Compound; Space group; System; Theory; Remark; Result; measured
RbInS₂; C2/c; -; DFT (LDA); -; "lattice constant a 10.899 Å; lattice constant b 10.899 Å; lattice constant c 15.265 Å; cell angle β 100.17 degrees"; a = 11.065, b = 11.064, c = 15.58 Å (single crystal, 153 K, single-crystal X-ray diffraction, on the paper's own axes)
Rh₂TiSn; I4/mmm; -; r2SCAN0; -; "lattice constant a 4.093 Å; lattice constant c 7.233 Å"; -
antifluorite sodium monosulfide; Fm-3m; -; hybrid DFT (HSE06); -; formation energy -1.2 eV per atom; formation enthalpy = -364.8 kJ/mol (298 K)
wulfenite (lead molybdenum oxide); I4₁/a; -; optB88-vdW; -; formation energy -2.0 eV per atom; formation enthalpy = -1.817 eV/atom (wulfenite, 298.15 K)
thallium gallium ditelluride; I4/mcm; -; HSE06+D3; -; calculated least direct gap 0.67 eV; -
α-strontium metasilicate; C2/c; -; DFT (r2SCAN); -; formation energy -3.3 eV per atom; formation enthalpy = -389.8 kcal/mol (298 K)
α-titanium carbosilicide; -; -; r2SCANh; -; "lattice constant a 3.057 Å; lattice constant c 17.637 Å"; a = 3.067, c = 17.672 Å (312 MAX phase, hexagonal, 300 K, powder XRD)
sulvanite-type copper niobium selenide; -; -; vdW-DF2; -; volume 26 Å³ per atom; -
Tl₂Cu₂SnS₄; Ibam; -; DFT (r2SCAN); -; "lattice constant a 5.290 Å; lattice constant b 11.503 Å; lattice constant c 13.614 Å"; a = 5.379, b = 11.268, c = 13.413 Å (175 K, diffraction, on the paper's own axes)
Be₄Si₂O₇(OH)₂; Cmc2₁; -; r2SCAN0; -; volume 9 Å³ per atom; volume = 8.94 Å³/atom (diffraction)
strontium dioxide; I4/mmm; -; rVV10; -; volume 14 Å³ per atom; volume = 13.76 Å³/atom (diffraction)
zinc manganese oxide; I4₁/amd; -; PBE0; -; spin moment of Mn 3.30 μB; -
lithium hydride; Fm-3m; -; r2SCAN+D3; -; bulk modulus 38 GPa; bulk modulus = 36 GPa (NaCl)
calcite-type iron(III) borate; -; on the r2SCAN+U structure; r2SCAN0; -; calculated band gap 5.1 eV; -
dolomite calcium magnesium dicarbonate; -; -; BEEF-vdW; -; formation energy -2.2 eV per atom; formation enthalpy = -2315 kJ/mol, or -2.3993 eV/atom (dolomite, 298 K)
Ba3P3O10Cl; Pca21; -; r2SCAN+D3; -; "lattice constant a 14.186 Å; lattice constant b 5.574 Å; lattice constant c 14.140 Å"; a = 14.277, b = 5.597, c = 14.159 Å (293 K, diffraction, on the paper's own axes)
tolbachite (copper dichloride); C2/m; -; hybrid DFT (HSE06); in its own antiferromagnetic order; net magnetic moment 0.0 μB per atom; -
α-calcium silicon nitride; -; -; vdW-DF3-opt2; -; volume 12 Å³ per atom; volume = 12.11 Å³/atom (150 K, diffraction)
Na2CdGe2Se6; Cc; -; RPBE; it relaxed far from the starting structure; "lattice constant a 8.686 Å; lattice constant b 13.421 Å; lattice constant c 12.885 Å; cell angle β 100.89 degrees"; -
paraelectric caesium dihydrogen phosphate; -; -; PBE0; -; Debye temperature 230 K; -
α-tungsten monoboride; I4₁/amd; -; revTPSS; -; "isotropic shear modulus 223 GPa; isotropic Young's modulus 557 GPa; isotropic Poisson's ratio 0.247; elastic constant C11 599 GPa; elastic constant C12 254 GPa; elastic constant C13 244 GPa"; WB (β, orthorhombic Bf CrB-type, Cmcm): Young's modulus = 608 GPa
RbSc(SeO₃)₂; P6₃mc; on the r2SCAN structure; DD-r2SCANH with spin-orbit coupling; -; calculated band gap 7.6 eV; optical gap = 4.9 eV (298 K, UV-vis diffuse reflectance)
wurtzite-derived zinc silicon nitride; -; -; optB88-vdW; -; formation energy -0.9 eV per atom; -
corundum-type Mg₄Nb₂O₉; -; -; revPBE; -; calculated least direct gap 3.65 eV; -